YTaRhIrSb2 in I212121, (001) surface / r2SCAN (remark: may be polar) / surface energy: 1.7 J/m2
orthorhombic arsenic oxychloride (AsOCl) in P2<sub>1</sub>2<sub>1</sub>2<sub>1</sub> / HSE06+D3 / scattering efficiency of the strongest Raman line above 50 cm⁻¹ in HSE06: 279.2 10⁻⁹ per cm and steradian / scattering efficiency of all the Raman lines above 50 cm⁻¹, longitudinal ones aside, in HSE06: 1481.7 10⁻⁹ per cm and steradian / share of the strongest Raman line in the spectrum's area, in HSE06: 19 % / highest vibration at Γ, without the longitudinal shift, in HSE06: 804 cm⁻¹
rhombohedral C1 Hf2 Tl1 in R-3m / r2SCAN / energy above competing phases: 19 meV/atom / states at Fermi level: 0.24 per eV per atom
hexagonal Al3 Hf1 Ta2 Ti1 in P-6m2 / r2SCAN / formation energy: -0.4 eV/atom
Pb5Bi3 in Cmmm / r2SCAN+rVV10 / volume: 31 Å³/atom
wolframite-type nickel molybdate / r2SCAN+U / theoretical least direct gap: 2.55 eV; vs experiment: band gap = 1.7 eV (polycrystal, 295 K, optical reflectance edge)
Li8CrMn2Si6F6 in I4/mmm / r2SCAN / net magnetic moment: 0.0 μB/atom
tetragonal Ba2 O6 Sb1 Sn1 in I4/mmm / r2SCAN+rVV10 / volume: 15 Å³/atom